DFT results

Q: What does G0W0 with the Wannier-Mott model (from r2SCAN) give for InGaN2 (I-42d) (remark: with the binding by the Wannier-Mott model)?
A: The calculated optical gap by G0W0 and the Bethe-Salpeter equation is 1.47 eV and the energy of the lowest direct exciton by G0W0 and the Bethe-Salpeter equation is 1.47 eV.
In experiments on In0.5Ga0.5N (alloy, wurtzite, P63mc), the band gap is 1.75 eV (film, 295 K, optical absorption).

Q: What does r2SCAN+U give for PrVO3 (P21/c)?
A: The shear modulus is 78 GPa and the Young's modulus is 206 GPa.

Q: What does r2SCAN give for CaPd2Si (Pnma)?
A: The bulk modulus is 110 GPa.

Task: estimate the r2SCAN with spin-orbit coupling result for Tl2Se3 (dithallium triselenide) (P21/c).
Answer: band gap by r2SCAN with spin-orbit coupling 0.21 eV

Task: estimate the r2SCAN+rVV10 result for Al2Ge4O11 (P-1).
Answer: calculated band gap 2.97 eV

Q: What does Boltzmann equation in the hybrid HSE06, with O's mass set to 27.7 give for PbCd2O4 (Imma) (temperature: 300, grain: 20, mass of: O, mass: 27.7)?
A: The mean lattice thermal conductivity in grains of 20 nm at 300 K by the Boltzmann equation in HSE06, with one element's mass changed is 2.32 W/(m K).

Task: estimate the derived from AMSET without the carriers' screening of phonons (r2SCAN's bands fitted to HSE06's, with spin-orbit coupling), and from the phonons' Boltzmann equation (r2SCAN) result for Sr3GeBr2 (Immm).
Answer: peak figure of merit with holes at 600 K for the lattice scaled from 300 K 0.332

Q: What does HSE06 give for MgCd2Te3 (Imm2)?
A: The calculated least direct gap is 2.06 eV and the calculated band gap with spin-orbit coupling is 1.78 eV.

Task: estimate the r2SCAN+rVV10 result for LiTiO2 (I41/amd).
Answer: shear modulus 130 GPa and Young's modulus 314 GPa

Q: What does r2SCAN give for HfZr4C5 (R-3m)?
A: The resistivity at 300 K is 17.3 μΩ cm.

Q: What does r2SCAN+rVV10 give for Ta4MoC4 (I4/m)?
A: The formation energy is -0.64 eV per atom.

Q: What does r2SCAN give for aragonite (calcium carbonate)?
A: The volume is 11.2 Å³ per atom.
Experiment gives it a volume of 11.35 Å³/atom (diffraction).

Task: estimate the HSE06, on the structure from r2SCAN+U result for Ge2VO6 (C2/c).
Answer: electronic permittivity 3.76

Task: estimate the r2SCAN result for Sc2HfSe4 (Cmmm).
Answer: resistivity at 300 K 62.1 μΩ cm

Q: What does Boltzmann equation in r2SCAN+U give for orthorhombic YTiO3?
A: The share of the lattice thermal conductivity that is tunnelling between modes at 300 K by the Boltzmann equation in r2SCAN+U is 9.00 % and the mean width of the phonons, as a share of their frequency, in r2SCAN+U at 300 K is 2.0 %.

Q: What does r2SCAN give for Sc2Ti2N3 (C2/m)?
A: The bulk modulus is 190 GPa.